## ordered BiSbSe1.5Te1.5 (Cm), uniaxial ε_[010] = -3%, ε⊥ = 0
PBE+D3(BJ) results
mean distance to the nearest neighbour: 2.907 Å
shortest distance from Se to its first shell of neighbours: 2.801 Å
longest distance from Se to its first shell of neighbours: 2.892 Å

## ScInTiSiO7 (P1), on the lattice of ScInGeSiO7
DFT-PBEsol results
mean electron mass: 0.82 electron masses

## KEuPd5Cu5 (Cmm2)
RPBE+U results
net moment: 0.6 μB per atom

## ZrTi2NiSi4 (Pmm2)
DFT-PBE results
remark: doubtful: it includes the strain energy of another functional's geometry
energy of formation: -0.4 eV per atom

## ordered Sn0.5Ge0.5O2 (I4_1/a)
PET-OMat-S (machine-learned potential) results
volume: 11 Å³ per atom

## BeReN2 (P6_3/mmc)
MACE-MPA-0 (machine-learned potential) results
lowest optical phonon at the zone centre (negative if imaginary): -242.1 cm⁻¹

## NiIn (P3m1), in the AgIn lattice
DFT-r2SCAN results
net moment: 0.2 μB per atom

## Cr3PtN (Pm-3m), without spin polarization
DFT-PBE results
density of states within about 0.4 eV of the Fermi level: 1.315 states/eV per atom
energy relative to the ferromagnetic start: 3.08 meV per Cr atom

## ScAlO3 (R3), R3 order with 50% unlike pairs
rigid-ion Morse (force field) results
volume: 10 Å³ per atom
observed: ScAlO3 (Pnma): volume 9.30 Å³/atom (283 K, diffraction)

## WSnSe4 (P-6m2)
LAK results
density of states within about 0.2 eV of the Fermi level: 0.215 states/eV per atom

## Hf2WTaO8 (Cmmm)
SevenNet-l3i5 (machine-learned potential) results
volume: 13 Å³ per atom

## Li2LaPb (Fm-3m)
PET-OMat-S (machine-learned potential) results
volume: 23 Å³ per atom

## α-BaSnP2O8
DFT-r2SCAN results
mean electron mass: 0.63 electron masses

## AuCu3-type ThSn3 (Pm-3m), -3% biaxial strain in the (001) plane
DFT-PBEsol results
lowest optical phonon at the zone centre (negative if imaginary): 73.02 cm⁻¹

## ordered Cd0.25Mg0.75S0.5Se0.5 (P3m1), at 8 GPa
HSE06@PBE results
theoretical smallest direct gap: 2.845 eV

## AlIn2N3 (P-3m1)
MACE-MPA-0 (machine-learned potential) results
bulk modulus: 196 GPa

## Mg2CdZnS4 (I-42m), -1.2% biaxial strain in the (001) plane
DFT-PBE results
theoretical smallest direct gap: 2.294 eV

## ordered NiGe0.25Si0.75 (Pm), in the Pt4GeSi3 lattice
DFT-PBEsol results
density of states within about 0.2 eV of the Fermi level: 0.364 states/eV per atom

## Gd5Sn2Ge2 (Cmce)
PBE+U results
net moment: 4.1 μB per atom

## LiCaGaAs2 (P3m1)
DFT-r2SCAN results
volume: 21 Å³ per atom

## ordered MoS1.5Se0.5 (P3m1)
PBE+D3(BJ) results
hole mass (harmonic mean over directions): 0.785 m_e

## Cu4PbP10 (R3m)
HSEsol results
theoretical band gap: 0.9 eV

## Cr3In2 (R-3m)
DFT-PBE results
energy of formation: 0.3 eV per atom

## fcc Ag
DFT-r2SCAN results
density of states within about 0.2 eV of the Fermi level: 0.243 states/eV per atom
mean Fermi velocity: 15.13 10⁵ m/s

## GaAl2Sb3 (Imm2), +0.75% strain applied along the [010] axis
DFT-PBEsol results
hole mass (harmonic mean over directions): 0.129 m_e
energy relative to the unstrained cell: 0.377 meV/atom
uniaxial stress, positive in tension: 0.577 GPa

## GaBAsSb (R3m)
PET-MAD-S 1.6 (machine-learned potential) results
remark: doubtful: it relaxed to a cell whose proportions differ from the given one's by over 8%
volume: 21 Å³ per atom

## β-NiMn
DFT-r2SCAN results
density of states at the Fermi level: 0.512 states/eV per atom
mean Fermi velocity: 4.633 10⁵ m/s
spin polarisation near the Fermi level: -42.89 %
largest spin moment on one atom: 3.841 μB

## Na3AgH4O4 (Cm)
HSE06@PBE results
theoretical band gap: 2.8 eV

## ZrMnCoAl (F-43m)
SevenNet-0 (machine-learned potential) results
bulk modulus: 134 GPa

## Sr2ZrSnO6 (P4/mcc)
rigid-ion Morse (force field) results
highest zone-centre vibration of the computed cell: 927.6 cm⁻¹
energy relative to the I4/m order: 1.502 meV/atom

## IrO2 (P4_2/mnm)
DFT-r2SCAN results
density of states within about 0.2 eV of the Fermi level: 0.469 states/eV per atom

## FeZnTe2 (R3m)
SevenNet-0 (machine-learned potential) results
remark: not the ground state
volume: 29 Å³ per atom